First-principles data

* InCr(BO3)2 (space group R-3): r2SCAN+U (remark: without scattering by spins) κ_ph,a (300 K, r2SCAN+U BTE) 22.36 W m⁻¹ K⁻¹, b-axis κ_L at 300 K from the phonon BTE with r2SCAN+U 22.36 W m⁻¹ K⁻¹, κ_ph ∥ c (300 K, BTE, r2SCAN with Hubbard U) 18.71 W m⁻¹ K⁻¹, lattice thermal conductivity along the most conductive direction at 300 K (BTE, r2SCAN+U) 22.36 W m⁻¹ K⁻¹, directionally averaged isotopically pure lattice thermal conductivity κ_lat at 300 K from the Boltzmann transport equation with r²SCAN+U 21.34 W m⁻¹ K⁻¹
* VO2 (vanadium dioxide) (space group I4/m, no. 87): DFT-r2SCAN atomic volume 12 Å3/atom [experimental value: VO2 (P21/c): volume 9.84 Å³/atom (diffraction)]
* Ca3GeTe4 (space group R3m): DFT-HSE06 calculated minimum direct energy gap 1.49 eV
* Al6Co12MnZnZr6 (space group R-3, no. 148): DFT-PBEsol bulk modulus 167 GPa
* Ca3Cu2O5 (space group Immm, no. 71): Boltzmann equation in r2SCAN+U proportion of κ_lat due to intermode phonon tunnelling at 300 K (Boltzmann transport, r²SCAN+U) 8.01 %, mean relative phonon linewidth at 300 K (r2SCAN+U) 2.6 %
* Cs4Pd (space group I4/mmm, no. 139): r2SCAN+rVV10 plasma energy along the a direction 1.43 eV, intraband plasma frequency for b-axis polarisation 1.43 eV, ω_p,c 1.70 eV, maximum plasma frequency over all directions 1.70 eV
* Al3Ca(10-14) surface (space group R-3m, no. 166): DFT-r2SCAN specific surface energy 0.9 J/m^2
* KBaCu2Sb2 (space group P4mm): r2SCAN+rVV10 bulk modulus 38 GPa